Measurements on unstrained LaAlO3 (R-3c) find a band gap of 5.6 eV (single crystal, optical measurement).
Task: estimate the DFT-PBEsol result for rhombohedral LaAlO3 [R-3c] ((10-10) plane strained biaxially by +0.8%).
Answer: calculated smallest direct gap 3.777 eV

Task: estimate the AFQMC result for Na2LiPO4 [I-42m].
Answer: cohesive energy 4.679 eV/atom